DFT results

| Compound | Space group | System | Theory | Remark | Formation energy from the elements [eV per atom] | lab value |
|---|---|---|---|---|---|---|
| monoclinic ordered InP0.25As0.5Sb0.25 | Cm, monoclinic | - | PBEsol | - | -0.14 | - |
| rock-salt VN | Fm-3m | - | LDA | - | -1.44 | formation enthalpy = -217.1 kJ/mol (298.15 K) |
| hexagonal tungsten(VI) sulfide | P6/mmm, hexagonal | - | PET-OMat-S (machine-learned potential) | doubtful: it includes the strain energy of another functional's geometry | -0.04 | - |
| orthorhombic PtIrAlAs | Pmn2_1, orthorhombic | - | MACE-MPA-0 (machine-learned potential) | - | -0.54 | - |
| trigonal PtPb4C4Sn | P3m1, trigonal | - | PBE | doubtful: it includes the strain energy of another functional's geometry | 1.23 | - |
| SrHfO3 | Cmcm | - | MS2 | doubtful: it includes the strain energy of another functional's geometry | -3.56 | SrHfO3 (Pnma): formation enthalpy = -1784 kJ/mol, or -3.697 eV/atom (298 K, Kubaschewski's thermochemical tables) |
| Hf3WCN3 | P4mm | - | rSCAN | doubtful: it includes the strain energy of another functional's geometry | -1.34 | - |
| tetragonal RuAg | P4/mmm, tetragonal | - | PW91 | - | 0.64 | - |
| rhombohedral copper antimony diselenide | R-3m, rhombohedral | - | SevenNet-0 (machine-learned potential) | - | -0.13 | CuSbSe2 (Pnma): formation enthalpy = -98.5 kJ/mol, or -0.255 eV/atom (298 K, EMF) |
| Hf4Ti3C3N4 | I4mm | - | PBE | - | -1.39 | - |
| orthorhombic Zn3Al2Ge3N8 | Cmm2, orthorhombic | - | PBEsol | - | -0.43 | - |
| tetragonal ordered W0.5Mo0.5Se3 | P4mm, tetragonal | - | PBE | doubtful: it includes the strain energy of another functional's geometry | 0.12 | - |
| trigonal MnZnS2 | P-3m1, trigonal | - | r2SCAN | not the ground state; doubtful: it includes the strain energy of another functional's geometry | -0.84 | - |
| KSn2 | Fd-3m | - | TPSS | doubtful | -0.20 | - |
| B19 TiPd | - | - | PET-MAD-S 1.6 (machine-learned potential) | - | -0.56 | - |
| rhombohedral SbAlO3 | R-3c, rhombohedral | - | MACE-MPA-0 (machine-learned potential) | - | -2.05 | - |
| Mo3CrN4 | C2/m | - | r²SCAN+rVV10 | doubtful: it includes the strain energy of another functional's geometry | -0.62 | - |
| orthorhombic Co3IrSi8 | Cmmm, orthorhombic | - | BLYP | doubtful: it includes the strain energy of another functional's geometry | -0.16 | - |
| trigonal Y2CdSe4 | P3m1, trigonal | ordering with P3m1 symmetry, 25% of pairs unlike | MACE-MPA-0+D3(BJ) (machine-learned potential) | - | -1.14 | - |
| rhombohedral CuTlF4 | R-3m, rhombohedral | - | SevenNet-0 (machine-learned potential) | - | -1.52 | - |
| tetragonal GeGaSbS4 | I-4m2, tetragonal | - | PET-MAD-S 1.6 (machine-learned potential) | - | -0.25 | - |
| orthorhombic SnZnHgTe3 | Imm2, orthorhombic | - | r2SCAN | - | -0.19 | - |
| monoclinic ordered GaAs0.25Sb0.75 | Cm, monoclinic | - | r2SCAN | - | -0.27 | - |
| Mo2Fe2N | P4/mmm | - | PBE | doubtful: it includes the strain energy of another functional's geometry | 0.02 | - |